First-principles data

Compound, Symmetry, System, experiment, Functional, Remark, Result
Cs2SnCl6, Fm-3m, at 1 GPa, "Cs2SnCl6 (vacancy-ordered double perovskite, Fm-3m) at ambient pressure: highest zone-centre phonon = 308 cm⁻¹ (powder, Raman spectroscopy)", CHGNet 0.3.0 (machine-learned potential), without LO-TO splitting, highest Γ-point phonon frequency 292 cm-1
tetragonal Ag2CuIn intermetallic, P4/mmm, -, -, GGA-PBEsol, -, density 9.950 g/cc; average nearest-neighbor distance 2.803 Å; lattice constant a 3.964 Å; lattice constant c 4.186 Å; mean bond length between the Ag site and its 12 nearest neighbours 2.856 Å
PdCoSi2, P21/m, -, -, PET-OMat-S (machine-learned potential), -, isotropic shear modulus μ (Hill approximation) 67.79 GPa; Hill-averaged Young's modulus 179.2 GPa
orthorhombic Sr2AlMnO5F, Pmmm, -, -, GGA-PBE, not the ground state, magnetization M 0.30 Bohr magnetons per atom
orthorhombic tridymite (SiO2), C2221, +1.5% uniaxial strain along [100], "unstrained SiO2 (P42/mnm): optical gap = 8.75 eV (single crystal, 290 K, optical absorption threshold)", PBE0, -, theoretical minimum vertical band gap 7.982 eV
ZnGeN2, R3m, +2.25% shear strain between [11-20] and [1-100], -, SevenNet-l3i5 (machine-learned potential), -, minimum optical phonon frequency ω_min at the Γ point (imaginary modes negative) 120.1 cm-1
monoclinic GeSi3O8, C2, -1.5% biaxial strain in the (001) plane, -, SevenNet-0+D3(BJ) (machine-learned potential), -, average volume per atom 13.6 Å³/atom
tetragonal hafnium titanium oxide Hf2TiO6, I4/mmm, -, -, GGA-PBEsol, -, average volume per atom 10.1 Å³/atom